GeBi2Te4, two-dimensional (2D) nanosheet, untwisted bilayer, Te over a subsurface Te site of the other layer
functional: HSE06@PBE
calculated band gap: 1.0 eV

sinoite (Si2N2O)
functional: PBEsol0
calculated band gap: 7.0 eV

Be2Fe2CoNiSi2 (#115), 1:1 superlattice
functional: rSCAN
calculated band gap: 0.0 eV

Sb2Se2Te, two-dimensional (2D) nanosheet, 2L, θ = 180°, Se atop Te
functional: LDA
calculated band gap: 0.4 eV

TaCo3 (#139)
functional: PBEsol
calculated band gap: 0.0 eV

HfVO4 (#113), 2:2 superlattice
functional: LAK
calculated band gap: 0.0 eV

MoS2, two-dimensional (2D) nanosheet, two monolayers stacked with a 180° twist, sulfur above sulfur
functional: r2SCAN
calculated band gap: 1.7 eV

wurtzite InSb (#186)
functional: WC
calculated band gap: 0.0 eV
measured: InSb (F-43m): band gap = 0.16 eV

WSeTe, two-dimensional (2D) nanosheet, 2L, θ = 180°, Te atop W
functional: PBE+D3(BJ)
calculated band gap: 0.8 eV

InGaS2, two-dimensional (2D) nanosheet, two monolayers stacked with a 180° twist, sulfur above sulfur
functional: HSE06
calculated band gap: 2.6 eV

MgZnS2 (#156)
functional: HSE06
calculated band gap: 3.7 eV

GaSe, two-dimensional (2D) nanosheet, double layer, 180° relative rotation, Se facing a hollow of the other layer
functional: LAK
calculated band gap: 2.3 eV

Ti2Pt2SiGe (#115), 2:2 superlattice
functional: GW (G0W0 from PBE)
calculated band gap: 1.3 eV

In2ScGaN4 (P3m1), 1 + 1 superlattice
functional: PBE0
calculated band gap: 2.7 eV

InGaNAs (Pc), 2 + 2 superlattice
functional: PBEsol
calculated band gap: 0.0 eV

TaS2, two-dimensional (2D) nanosheet, two monolayers stacked with a 180° twist, sulfur above sulfur
functional: rev-vdW-DF2
calculated band gap: 0.0 eV